At the r²SCAN level, Ni4GaAs (space group Pmn2_1) (NM calculation) shows a shear modulus of elasticity of 43 GPa and an elastic modulus of 118 GPa.
At the PBE level, Tm2WOs3 (space group P63/mmc) (no spin) shows a shear modulus of elasticity of 47 GPa and an elastic modulus of 130 GPa.
At the r²SCAN level, Li3Pt2Au7 (space group P4/mmm) shows a shear modulus of elasticity of 44 GPa.
According to r²SCAN, TiTaV2C4 (space group I4/mmm) has a shear modulus of elasticity of 221 GPa and an elastic modulus of 534 GPa.
According to r²SCAN+rVV10, CsPdF6 (space group R-3) has a shear modulus of elasticity of 6 GPa and an elastic modulus of 17 GPa.
According to r²SCAN, Pd2Sb (space group Cmc2_1) has a shear modulus of elasticity of 42 GPa and an elastic modulus of 114 GPa.
At the r²SCAN+rVV10 level, Tl2SrO4 (space group Fd-3m) shows a shear modulus of elasticity of 19 GPa and an elastic modulus of 55 GPa.
According to r²SCAN, Nd3Pd3Bi4 (space group P-4m2) has a shear modulus of elasticity of 25 GPa and an elastic modulus of 66 GPa.
According to r²SCAN, Lu2HfO5 (space group C2/c) has a shear modulus of elasticity of 70 GPa and an elastic modulus of 184 GPa.
According to PBE, ZrOS (space group P213) has a shear modulus of elasticity of 52.3 GPa and an elastic modulus of 139 GPa.
At the r²SCAN level, PN2 (space group Pa-3) shows a shear modulus of elasticity of 108 GPa and an elastic modulus of 273 GPa.
At the r²SCAN level, ordered W0.5Mo0.5CrRh3 (space group P2_1/m) shows a shear modulus of elasticity of 122 GPa and an elastic modulus of 313 GPa.
At the r²SCAN level, Mn2Co2N (space group P4/mmm) shows a shear modulus of elasticity of 97 GPa and an elastic modulus of 246 GPa.
At the r²SCAN level, SrCaCdPb (space group F-43m) shows a shear modulus of elasticity of 24 GPa and an elastic modulus of 59 GPa.
According to r²SCAN, CaBeC (space group P4/nmm) has a shear modulus of elasticity of 35 GPa and an elastic modulus of 86 GPa.
According to PBE, Ti2Ta (space group P-3m1) has a shear modulus of elasticity of 34 GPa and an elastic modulus of 93 GPa.
According to r²SCAN, LaIrIn5 (space group P4/mmm) has a shear modulus of elasticity of 42.9 GPa and an elastic modulus of 109 GPa.
At the r²SCAN+rVV10 level, LiSrBi (space group Pnma) shows a shear modulus of elasticity of 27 GPa and an elastic modulus of 63 GPa.
According to PBE, CuBe3 (space group P6_3/mmc) has a shear modulus of elasticity of 81 GPa and an elastic modulus of 203 GPa.
According to r²SCAN, thortveitite-type Mg2As2O7 (space group C2/m) has a shear modulus of elasticity of 56.4 GPa and an elastic modulus of 146 GPa.
At the r²SCAN+rVV10 level, NaBS2O8 (space group P2/c) shows a shear modulus of elasticity of 18 GPa and an elastic modulus of 47 GPa.
At the r²SCAN level, GdRh6Sb4 (space group P-6m2) shows a shear modulus of elasticity of 49 GPa and an elastic modulus of 134 GPa.
According to r²SCAN, NiAs-type IrSn has a shear modulus of elasticity of 63 GPa and an elastic modulus of 168 GPa.
At the r²SCAN level, BaAs2O6 (space group P-31m) shows a shear modulus of elasticity of 59 GPa and an elastic modulus of 151 GPa.
As measured, NiO (Fm-3m) has a shear modulus of 84 GPa (298 K, fully dense) and a Young's modulus of 231.9 GPa (single crystal, 298 K). According to r²SCAN+U, NiO (space group Fm-3m) has a shear modulus of elasticity of 108 GPa and an elastic modulus of 277 GPa.
At the r²SCAN+rVV10 level, Ba2Ca2Bi2O (space group I4/mmm) shows a shear modulus of elasticity of 28 GPa and an elastic modulus of 68 GPa.
According to r²SCAN, Hf4MoAs3 (space group I4/mcm) has a shear modulus of elasticity of 55 GPa and an elastic modulus of 147 GPa.
According to r²SCAN+U, monoclinic FeNbO4 (space group P2/c) has a shear modulus of elasticity of 77.6 GPa and an elastic modulus of 206 GPa.
At the r²SCAN level, Re2Co2BeSi (space group Cmcm) shows a shear modulus of elasticity of 193.5 GPa and an elastic modulus of 482 GPa.
According to r²SCAN+rVV10, LaAuSb (space group P6_3/mmc) has a shear modulus of elasticity of 39 GPa and an elastic modulus of 99 GPa.
According to r²SCAN, NaY(CN2)2 (space group C2/m) has a shear modulus of elasticity of 19 GPa and an elastic modulus of 52 GPa.
In experiments on PbI2 (CdI2 type, P-3m1), the shear modulus is 6.59 GPa (298 K, Hill average of single-crystal elastic constants, Brillouin scattering). According to r²SCAN+rVV10, 6R-PbI2 (space group R-3m) has a shear modulus of elasticity of 7 GPa and an elastic modulus of 17 GPa.